Computed values

Crystal, Space group, Case, Method, Result, expt.
Ni3NbO6, P21/c, -, r2SCAN+U, maximum on-site magnetic moment 1.67 μ_B; magnetization 0.11 T; energy gain of the FM state over the most stable alternative spin configuration -39 meV per magnetic atom, -
TiV2C2, Immm, -, DFT (r2SCAN), ΔHf -0.73 eV per atom, -
LiV2C21S4, P1, "double counting: fixed, bands: r2scan, kelvin: 600", "r2SCAN+DMFT at 600 K with a fixed double counting, paramagnetic", PM-state E_gap (DMFT) 0.0 eV, -
BaV10O17, C2/c, -, r2SCAN+U, incompressibility 176 GPa, -
MnInGaAlO6, P1, -, DFT (r2SCAN), mass density 5.32 g/cm3; E_compound − E_competing phases 61 meV per atom; cohesive energy Ec 5.18 eV per atom, -
Nb5Co3, P4/mmm, -, DFT (r2SCAN), average volume per atom 15.6 Å³/atom, -
Ba2Al2Te5, Pc, -, DFT (r2SCAN), mass density 4.79 g/cm3; E_compound − E_competing phases 41 meV per atom; cohesive energy Ec 3.79 eV per atom, -
FeCo2Pd3, P-3m1, -, DFT (r2SCAN), average volume per atom 13.3 Å³/atom, -
Zr2FeRh, Fm-3m, -, DFT (r2SCAN), average volume per atom 17.2 Å³/atom, -
Pd7In, Fm-3m, -, DFT (r2SCAN), magnetic moment 0.00 μ_B/atom, -
La3Sn, P63/mmc, -, DFT (r2SCAN), theoretical electronic band gap 0.00 eV, -
Na-ordered P2-NaCo2O4, -, -, r2SCAN+U, incompressibility 100 GPa, -
VCrCo2Si2, P-62m, (10-12) surface, DFT (r2SCAN), workfunction 4.13 eV, -
Bi2Fe4O9, Pbam, -, r2SCAN+U, incompressibility 89 GPa, bulk modulus 74 GPa (X-ray diffraction in a diamond anvil cell)
Hf3Cr2GaN, Fd-3m, -, DFT (r2SCAN), magnetic moment 0.00 μ_B/atom, -
Nb3O2Br2F9, P-1, -, rev-vdW-DF2, theoretical difference between the minimum direct gap and the fundamental band gap of the freestanding monolayer 0.12 eV; ionisation energy of a free-standing layer 8.20 eV; ΔE_vac across an isolated layer 1.34 eV; theoretical band gap increase from bulk to freestanding monolayer 0.00 eV; isolated-layer net areal moment density m/A 0 μB per nm², -
Mn5AgGe4, Cm, -, DFT (r2SCAN), ΔHf -0.08 eV per atom, -
SrTcO3, I4/mcm, -, DFT (r2SCAN), ΔHf -2.43 eV per atom, -
NiRuCl6, P-31c, -, r2SCAN+U+rVV10, maximum on-site magnetic moment 1.64 μ_B; magnetization 0.00 T; energy gain of the FM state over the most stable alternative spin configuration -20 meV per magnetic atom, -
ScPS4, C2/m, -, r2SCAN+rVV10, ΔHf -1.08 eV per atom, -
W3SiN6, P63/mcm, -, DFT (r2SCAN), average volume per atom 10.5 Å³/atom, -
Rh2Si3Bi, P21/m, -, DFT (r2SCAN), mass density 7.94 g/cm3; E_compound − E_competing phases 198 meV per atom; cohesive energy Ec 4.90 eV per atom; electronic DOS g(EF) 0.22 per eV per atom, -
Cu4(SO4)Se, P213, -, r2SCAN+rVV10, ΔHf -0.61 eV per atom, -
FeS2, I-42d, (103) surface plane, r2SCAN+rVV10, workfunction 5.93 eV, -